DFT results

compound, symmetry, case, measured, functional, volume per atom [Å³/atom]
SiC₃, Imm2, under uniaxial strain of +1% in the [100] direction, -, PET-OMat-S (machine-learned potential), 8.2
β-germanium telluride, -, -, volume 27.16 Å³/atom (diffraction), DFT (LDA), 25.5